| Crystal | Symmetry | Case | Method | Remark | Atomic volume [Å^3/atom] | measured |
|---|---|---|---|---|---|---|
| SnGe₂ | P3m1 | - | PET-OMAD-S (machine-learned potential) | - | 26.6 | - |
| ZrSiC2 | P63mc | - | DFT-LDA | - | 13.1 | - |
| B20 RuGe | P2₁3 | - | PET-OMAD-S (machine-learned potential) | - | 14.0 | - |
| Ag₂HN | R3m | - | DFT (PBE) | - | 13.8 | - |
| C49 titanium disilicide | Cmcm | - | DFT (PBEsol) | - | 13.9 | TiSi2 (Fddd): volume 14.14 Å³/atom (diffraction) |
| Ti₂NbVN₄ | Pmmm | -3% biaxial strain in the (001) plane | PET-OMAD-S (machine-learned potential) | - | 9.1 | - |
| CrReO₆ | P4/mmm | at 2.5 GPa | DFT (PBE) | - | 12.6 | - |
| ScInN₂ | P4/mmm | +1% uniaxial strain along [001] | PET-MAD-S 1.6 (machine-learned potential) | - | 12.0 | - |
| antiperovskite Cr₃GaN | - | - | DFT-LDA | - | 10.5 | - |
| Hf₃Ir | P6₃/mmc | at 5 GPa | DFT (PBE) | - | 19.0 | - |
| In₃GaP₄ | P4̄3m | -2% biaxial strain in the (001) plane | PET-OMat-S (machine-learned potential) | - | 24.5 | - |
| Pd₅B | I4/mmm | +2.4% uniaxial strain along [110] | r2SCAN+rVV10 | - | 14.0 | - |
| lithium hexachloroniobate | R3̄ | - | SevenNet-l3i5 (machine-learned potential) | - | 26.0 | - |
| Ti₂NbN₃ | Immm | +0.75% biaxial strain in the (001) plane | r2SCAN meta-GGA | - | 10.0 | - |
| CrVO4-type PVO₄ | - | - | r2SCAN+D3(BJ)-ATM | not the ground state | 10.7 | volume 10.65 Å³/atom (diffraction) |
| In₂PAs | P3m1 | - | GFN1-xTB (tight binding) | - | 27.3 | - |
| gallium monoselenide | I4/mcm | +1.2% uniaxial strain along [110] | DFT-LDA | - | 21.5 | unstrained GaSe (P63/mmc): volume 24.24 Å³/atom (diffraction) |
| Sc₅Ga₂N₇ | C2/m | - | SevenNet-l3i5 (machine-learned potential) | - | 11.1 | - |
| PbSnSSe | R3m | - | PET-MAD-S 1.6 (machine-learned potential) | - | 27.1 | - |
| W₂Se₃S | Cm | +1.5% biaxial strain in the (100) plane | r2SCAN+rVV10 | - | 20.5 | - |
| LiPbTiH₆ | F4̄3m | - | PET-OMat-S (machine-learned potential) | - | 11.7 | - |
| Hf₃SiO₈ | Immm | +1.6% uniaxial strain along [010] | DFT (PBEsol) | - | 11.3 | - |
| Pb2MoO5 | C2/m | -1% uniaxial strain along [010] | DFT-LDA | - | 15.9 | unstrained Pb2MoO5 (C2/m): volume 16.98 Å³/atom (diffraction) |
| CdI2-type magnesium diiodide | - | -2% biaxial strain in the (0001) plane | CHGNet 0.3.0+D3(BJ) (machine-learned potential) | - | 32.6 | unstrained MgI2 (P-3m1): volume 34.18 Å³/atom (150 K, diffraction) |